DFT results

With revPBE, we obtain for a neutral Cu-on-Cr antisite in CuCrS2 (R3m, #160) (supercell size: 28 atoms, reference: pure elements) (remark: doubtful: it includes the strain energy of another functional's geometry) a formation energy of 2.0 eV.

With DFT-PBE, we obtain for Mg3ZnSe4 (P-43m, #215) a formation energy of -1.1 eV per atom.

Calculations on Ruddlesden-Popper Ba2ZrO4 (I4/mmm, #139) with DFT-PBE yield a computed widest gap near the Fermi level of 3.106 eV and a computed gap between filled and empty levels of 3.106 eV.

With HSE06@PBE, we obtain for SnSiO4 (C222_1, #20) a computed band gap of 4.9 eV.

Calculations on Pb substituting for Cd in hcp Cd (P63/mmc) (under +2% of biaxial strain in the (0001) plane, 1 in 36) with PET-OMat-S (machine-learned potential) yield a substitution energy of 0.3 eV.

With WC, we obtain for a (100) slab of AgIn (C2/m, #12) (14.4-Å-thick slab) (remark: doubtful: it includes the strain energy of another functional's geometry) a surface energy of 0.7 J/m².

With DFT-PBE, we obtain for a neutral O vacancy (next to 3 Al) in Al2InGaO6 (P-3m1, #164) (supercell size: 30 atoms, reference: pure elements) a formation energy of 6.0 eV.

Experimentally, CaSb2O6 (P-31m) has a volume of 13.27 Å³/atom (294 K, diffraction). Calculations on PbSb2O6-type CaSb2O6 (P-31m, #162) with r2SCAN+D3(BJ) yield a volume of 13 Å³ per atom.

Calculations on a neutral O vacancy (site 2 of 4) in LuScSi2O7 (C2, #5) (supercell of 33 atoms) with DFT-PBEsol yield a largest shift of a host atom of 0.199 Å.

With PBE+D3(BJ), we obtain for CuPt-ordered Ga2PAs (remark: doubtful: it includes the strain energy of another functional's geometry) a formation energy of -0.3 eV per atom.

With DFT-PBEsol, we obtain for a neutral In vacancy in InN (supercell of 36 atoms) a net spin moment of the cell of 2.923 μB and a largest spin moment on one atom of 0.450 μB.

With revPBE, we obtain for rutile VO2 a density of states within about 0.2 eV of the Fermi level of 0.802 states/eV per atom.

With EAM (force field), we obtain for CoAgCu (I4mm, #107) a bulk modulus of 131 GPa.

With PET-OMAD-S (machine-learned potential), we obtain for In2Ga2AlP5 (Cm, #8) a formation energy of -0.3 eV per atom.

With DFT-r2SCAN, we obtain for a (100) slab of PtGe2 (approximately 12 Å thick) a density of states within about 0.2 eV of the Fermi level of 0.477 states/eV per atom.

With vdW-DF-C09, we obtain for a neutral Se vacancy (site 4 of 4) in Hf3ZrSe8 (P2/m) (24-atom cell) (remark: doubtful: the moment doesn't fit the electron count, so bands are partly filled on this k-mesh) a net spin moment of the cell of 1.413 μB and a largest spin moment on one atom of 0.359 μB.